{"formula": "SiGeO4", "sg": "Cmmm", "xc": "PBEsol", "volume [Å³ per atom]": 9}
{"formula": "MgZn2O3", "sg": "P3m1", "case": "-3% biaxial strain in the (10-10) plane", "xc": "MACE-MPA-0+D3(BJ) (machine-learned potential)", "volume [Å³ per atom]": 12}
{"formula": "fluorite-type SnO2", "sg": "Fm-3m", "xc": "PBE", "volume [Å³ per atom]": 11, "expt.": "SnO2 (P42/mnm): volume = 11.92 Å³/atom (diffraction)"}
{"formula": "LaMnSi2", "sg": "Cmcm", "xc": "PBE", "volume [Å³ per atom]": 19, "expt.": "volume = 18.86 Å³/atom (293 K, diffraction)"}
{"formula": "TaMoN2Cl2", "sg": "P-6m2", "xc": "PBE+D3(BJ)", "volume [Å³ per atom]": 15}
{"formula": "TaCo3", "sg": "R-3m", "case": "pressurized to 10 GPa", "xc": "PET-OMAD-S (machine-learned potential)", "volume [Å³ per atom]": 11, "expt.": "TaCo3 (R-3m) at ambient pressure: volume = 12.21 Å³/atom (diffraction)"}
{"formula": "Pb2CuTeO6", "sg": "I4/m", "case": "(001) plane strained biaxially by +2%", "xc": "SevenNet-l3i5 (machine-learned potential)", "volume [Å³ per atom]": 13}
{"formula": "In6P2As3Sb", "sg": "P3m1", "xc": "LDA", "volume [Å³ per atom]": 22}
{"formula": "Si3Sn", "sg": "P-4m2", "case": "+1.6% biaxial strain in the (001) plane", "xc": "r2SCAN", "volume [Å³ per atom]": 24}
{"formula": "Si3GeC2", "sg": "Cc", "case": "+2.4% biaxial strain in the (001) plane", "xc": "CHGNet 0.3.0 (machine-learned potential)", "volume [Å³ per atom]": 14}
{"formula": "Cu", "sg": "Fm-3m", "xc": "GFN1-xTB (tight binding)", "volume [Å³ per atom]": 14, "expt.": "volume = 11.81 Å³/atom (diffraction)"}
{"formula": "LiPbN", "sg": "P42/mmc", "xc": "PBE", "volume [Å³ per atom]": 17}